CsK3Cl4 (space group Cmmm), +1.5% biaxial strain in the (010) plane | M11 | calculated electronic band gap: 10.50 eV
RbCdYF6 (space group P312) | DFT (PBEsol) (remark: without LO-TO splitting) | highest-frequency Γ mode without LO–TO splitting: 445 1/cm
ZrNbSi2Sb2 (space group P4mm) | HSE06 hybrid DFT | calculated electronic band gap: 0.00 eV
YCoAl2 (space group Cmcm), uniaxially strained by +1% along [100] | PET-OMat-S (machine-learned potential) (remark: without LO-TO splitting) | highest-frequency Γ mode without LO–TO splitting: 336 1/cm
Zn2Ga2O5 (space group R3m) | vdW-DF-cx | hole effective mass (harmonic mean over directions): 1.221 m_e
IrCu (space group R-3m) | PET-OMAD-S (machine-learned potential) | single-crystal elastic constant C44: 85.55 GPa | Poisson's ratio (Voigt–Reuss–Hill average): 0.312 | v_L (polycrystal): 4.977 km s⁻¹ | polycrystalline shear wave velocity: 2.600 km s⁻¹ | elastic Debye temperature θ_D: 369.0 K
ordered Sn0.25Si0.75 (space group P-3m1) | r2SCAN meta-GGA | lowest ω_opt(Γ) (< 0 if imaginary): 50.82 1/cm | average κ_L at 300 K: 52.68 W/mK | phonon thermal conductivity κ_ph in the plane normal to c at 300 K: 61.55 W/mK | c-axis component of the lattice thermal conductivity tensor at 300 K: 34.95 W/mK | κ_l,avg (300 K, no isotope scattering): 59.58 W/mK
Ta2V2WMn (space group P4mm) | PET-OMat-S (machine-learned potential) | E_f: -0.09 eV atom⁻¹
ZnHgPb2O6 (space group R3) | r2SCAN meta-GGA | V/N: 13.3 A^3/atom
LaGaSi (space group Pmmm) | optPBE-vdW | E_f: -0.69 eV atom⁻¹
Sc2SbSe (space group R-3m) | DFT (PBEsol) | unit-cell edge length a: 3.942 Å | lattice parameter c: 19.57 Å | calculated density: 5.497 g/cm3 | average nearest-neighbour interatomic distance: 2.769 Å
WP2 (space group Cmc21), -1% biaxial strain in the (100) plane | DFT (PBEsol) | V/N: 14.3 A^3/atom [lab value: unstrained WP2 (Cmc21): volume 14.64 Å³/atom (diffraction)]
Ca2Mn4N2AsP (space group Amm2) | DFT (PBEsol) (remark: not the ground state) | energy of mixing ΔE_mix (reference states: CaMn2NP and CaMn2NAs, both in space group Cmcm): -0.416 meV per atom | Poisson's ratio (Voigt–Reuss–Hill average): 0.289 | v_L (polycrystal): 6.895 km s⁻¹ | polycrystalline shear wave velocity: 3.759 km s⁻¹ | elastic Debye temperature θ_D: 533.1 K
ordered Sn0.25Ge1.75Pb (space group P3m1) | WC | E_f: 0.27 eV atom⁻¹
Ba2PdH4 (space group I4/mmm) | DFT-LDA (remark: doubtful: it includes the strain energy of another functional's geometry) | E_f: -0.60 eV atom⁻¹
ScPt2Ga (space group P63/mmc) | PET-MAD-S 1.6 (machine-learned potential) | lowest ω_opt(Γ) (< 0 if imaginary): 58.40 1/cm
RuPt (space group Pmma), at the lattice parameters of RuRh | HSE06 hybrid DFT | calculated electronic band gap: 0.00 eV
CaAuO2 (space group C2/m) | DFT (PBEsol) | E_f: -1.60 eV atom⁻¹
Sn2TeS3 (space group R-3m) | optPBE-vdW | E_f: -0.38 eV atom⁻¹
InAl3Ga2N6 (space group Cm), (001) biaxial strain, ε = -3% | r2SCAN meta-GGA | lowest ω_opt(Γ) (< 0 if imaginary): 141.1 1/cm | mean electronic dielectric constant ε_∞: 4.929 | long-wavelength refractive index n_∞ averaged over polarisation directions: 2.220
ordered BaSn0.5Ge0.5 (space group Amm2), +2.25% biaxial strain in (001), no Poisson relaxation | optB88-vdW | electronic density of states near the Fermi level (within about 0.2 eV): 0.397 states/eV per atom | Fermi velocity averaged over the Fermi surface: 3.527 10⁵ m/s | energy difference ΔE with respect to the unstrained lattice: 8.026 meV per atom | direction-averaged in-plane stress σ_ip (positive for tension): 1.480 GPa
WPd3 (space group P63/mmc), at the lattice parameters of WRh3 | r2SCAN meta-GGA | average nearest-neighbour interatomic distance: 2.661 Å | ⟨d_NN⟩ (Pd site, 12-fold coordination): 2.712 Å
Li2CaOTe (space group P4/mmm) | HSE06 hybrid DFT | calculated lowest direct bandgap: 3.061 eV
TiCu (space group Pmma) | DFT (PBEsol) (remark: without LO-TO splitting) | highest-frequency Γ mode without LO–TO splitting: 276 1/cm
KSbS2 (space group C2/c), uniaxially strained by -0.75% along [010] | r2SCAN meta-GGA (remark: without LO-TO splitting) | highest-frequency Γ mode without LO–TO splitting: 334 1/cm
PbHg2MgTe3S (space group P1) | DFT (PBEsol) | V/N: 31.6 A^3/atom
BP (space group P63/mmc) | HSE06 hybrid DFT (remark: doubtful: it includes the strain energy of another functional's geometry) | E_f: 0.87 eV atom⁻¹ [lab value: BP (cubic, F-43m): formation enthalpy -29 kcal/mol (295 K, from violet phosphorus)]
ordered MgS0.6Se0.4 (space group Cm), (001) biaxial strain, ε = -1.2% | r2SCAN meta-GGA | maximum first-shell bond length around magnesium: 2.563 Å | ε_⊥ (normal to the (001) plane): 1.412 %
MgP4 (space group P21/c) | r²SCANh | calculated electronic band gap: 1.25 eV
La3AuGa2 (space group P4/mmm) | vdW-DF2 (remark: doubtful) | electronic density of states near the Fermi level (within about 0.2 eV): 1.116 states/eV per atom
tetragonal scheelite BiVO4 | DFT (PBEsol) | low-frequency dielectric constant: 52.3 [lab value: BiVO4 (monoclinic scheelite): static permittivity 68 (ceramic, at microwave frequency)]
MgS2 (space group Pnnm) | HSE06 hybrid DFT | lowest ω_opt(Γ) (< 0 if imaginary): 91.49 1/cm